formula; space group; case; theory; remark; result; observed
tetragonal BeGeN2; I-42d; -; SevenNet-0 (machine-learned potential); -; "G_Hill 116.0 GPa; Hill-averaged Young's modulus 290.8 GPa; elastic tensor component C11 277.3 GPa; elastic tensor component C12 151.6 GPa; elastic tensor component C13 153.4 GPa; elastic tensor component C33 301.6 GPa"; -
tetragonal K2NaLiTe2; P-4m2; -; DFT (PBEsol); -; "static refractive index n(0) averaged over directions 2.110; birefringence (ne − no) -0.046"; -
InNbO4; Pnc2; +2.4% biaxial strain in the (001) plane, other dimensions held; DFT (PBEsol); without LO-TO splitting; highest phonon wavenumber at q = 0 (without LO–TO splitting) 787 1/cm; unstrained InNbO4 (P2/c): highest zone-centre phonon 817 cm⁻¹ (powder, Raman spectroscopy)
tetragonal Rb2Li2SeTe; P4mm; -; HSE06 hybrid DFT; -; me* 0.27 m0; -
GeBi2SeTe3; R3m; +3.6% biaxial strain in the (11-20) plane, other dimensions held; HSE06 hybrid DFT; -; calculated minimum direct energy gap 0.338 eV; -
tetragonal BaSr2CaPd; P4/mmm; -; r2SCAN meta-GGA; doubtful; "ħω_p (directional average) 2.655 eV; Drude plasma frequency for light polarized in the basal plane 2.467 eV; ωp ∥ c 2.996 eV"; -
tetragonal MgHg2BeTe4; P-4m2; -; DFT (PBEsol); -; formation energy -0.32 eV atom⁻¹; -
orthorhombic BaAgSO; Pmmm; -; r²SCAN-L; doubtful: the cell and its end members may not have kept one structure; mixing energy relative to BaAgO2 and BaAgS2 in the P4/mmm structure 179.5 meV atom⁻¹; -
orthorhombic Sr2HfS4; Pbam; +1% uniaxial strain along [010]; QSGW; -; calculated electronic band gap 3.11 eV; -
monoclinic HfSnO4; C2/c; -; rev-vdW-DF2; -; formation energy -2.78 eV atom⁻¹; -
rhombohedral Hf2ZnN; R-3m; -1.2% biaxial strain in the (0001) plane; optB86b-vdW; doubtful; mean Fermi speed 4.316 10⁵ m/s; -
hexagonal BaPt2Zn3; P6/mmm; -; DFT (PBEsol); -; formation energy -0.53 eV atom⁻¹; -